{"compound": "SrLiBO3", "space_group": "P21/c, monoclinic", "system": "structure relaxed at the r²SCAN level", "method": "G0W0 from r2SCAN, plus r2SCAN's shift by spin-orbit coupling", "calculated E_g [eV]": 7.53, "experiment": "SrLiBO3 (P21/c): optical gap = 5.81 eV (powder, Gd-doped phosphor study, sol-gel, diffuse reflectance)"}
{"compound": "perovskite holmium cobaltite", "system": "at the r2SCAN+U geometry", "method": "DD-r2SCANH", "remark": "4f levels left out", "calculated E_g [eV]": 2.82}
{"compound": "alpha-bismuth triborate", "method": "BEEF-vdW", "calculated E_g [eV]": 3.99, "experiment": "band gap = 4.55 eV (single crystal)"}
{"compound": "PrAlO3", "space_group": "R-3c", "method": "HSE", "remark": "4f levels left out", "calculated E_g [eV]": 5.56}
{"compound": "Bi2Sr2O5", "space_group": "Pnma, orthorhombic", "system": "structure relaxed at the r²SCAN level", "method": "r2SCAN0", "calculated E_g [eV]": 4.15}
{"compound": "TiS3", "space_group": "P21/m", "method": "r2SCANh", "calculated E_g [eV]": 1.05, "experiment": "band gap = 1.0 eV"}
{"compound": "defect chalcopyrite In2HgTe4", "system": "using the r2SCAN-rVV10 relaxed structure", "method": "DD-RSH-CAM with spin-orbit coupling", "calculated E_g [eV]": 1.19, "experiment": "band gap = 0.86 eV"}
{"compound": "Na2Ti3O7", "space_group": "P21/m", "method": "HSE", "calculated E_g [eV]": 4.88, "experiment": "optical gap = 3.7 eV (pristine, undoped, UV-vis diffuse reflectance)"}
{"compound": "skutterudite cobalt triphosphide", "system": "structure relaxed at the r²SCAN level", "method": "HLE17", "calculated E_g [eV]": 0.00, "experiment": "band gap = 0.43 eV (skutterudite, 298 K)"}
{"compound": "tetragonal thallium indium ditelluride", "system": "using the r2SCAN-rVV10 relaxed structure", "method": "TASK", "calculated E_g [eV]": 1.28, "experiment": "band gap = 0.86 eV (indirect)"}
{"compound": "palladium iodate (Pd(IO3)2)", "space_group": "Pbca, orthorhombic", "system": "using the r2SCAN-rVV10 relaxed structure", "method": "G0W0 from r2SCAN", "calculated E_g [eV]": 2.78}
{"compound": "Cu2SrO2", "space_group": "I41/amd, tetragonal", "method": "vdW-DF-cx", "calculated E_g [eV]": 1.79, "experiment": "band gap = 3.3 eV (tetragonal, direct)"}
{"compound": "Cu4O3", "space_group": "I41/amd, tetragonal", "method": "vdW-DF-cx", "calculated E_g [eV]": 0.00, "experiment": "Cu4O3 (paramelaconite, I41/amd): optical gap = 1.75 eV (298 K, approximate, sputtered film, direct allowed transition assumed, Tauc plot)"}
{"compound": "half-Heusler LiCdP", "space_group": "F-43m", "system": "on the r2SCAN structure", "method": "DD-RSH-CAM with spin-orbit coupling", "calculated E_g [eV]": 1.47, "experiment": "band gap = 1.3 eV (half-Heusler)"}
{"compound": "orthorhombic antimony triselenide", "system": "using the r2SCAN-rVV10 relaxed structure", "method": "G0W0 from PBE", "calculated E_g [eV]": 1.38, "experiment": "band gap = 1.15 eV"}
{"compound": "NaAlGe", "space_group": "P4/nmm", "method": "BLYP", "calculated E_g [eV]": 0.00}
{"compound": "CsGeB3O7", "space_group": "Pna21, orthorhombic", "system": "structure relaxed at the r²SCAN level", "method": "G0W0 from r2SCAN, plus r2SCAN's shift by spin-orbit coupling", "calculated E_g [eV]": 8.32, "experiment": "band gap = 5.76 eV"}
{"compound": "Mo4Y2O15", "space_group": "P21/c, monoclinic", "method": "vdW-DF-cx", "calculated E_g [eV]": 3.33, "experiment": "band gap = 3.5 eV (monoclinic, powder, UV-vis diffuse reflectance)"}
{"compound": "α-manganese(II) sulfide", "system": "structure relaxed at the r²SCAN level", "method": "PBE0", "calculated E_g [eV]": 3.59}
{"compound": "rhodium(III) oxide (Rh2O3)", "space_group": "R-3c, rhombohedral", "system": "structure relaxed at the r²SCAN level", "method": "PBE0", "calculated E_g [eV]": 3.31, "experiment": "band gap = 1.4 eV (I)"}
{"compound": "vacancy-ordered double perovskite cesium tellurium bromide", "method": "AM05", "calculated E_g [eV]": 2.19, "experiment": "optical gap = 1.9 eV (powder, absorption edge)"}
{"compound": "Ca5B3O9F", "space_group": "Cm, monoclinic", "method": "PBE+D3", "calculated E_g [eV]": 4.40}
{"compound": "ilmenite NiTiO3", "space_group": "R-3", "system": "on the r2SCAN+U structure", "method": "PBEsol with ACBN0's U's", "calculated E_g [eV]": 2.90}
{"compound": "AuTeI", "space_group": "P21/c", "system": "on the r2SCAN+rVV10 structure", "method": "HSE06 with spin-orbit coupling", "calculated E_g [eV]": 1.15, "experiment": "optical gap = 0.9 eV (approximate value, spectral reflectance)"}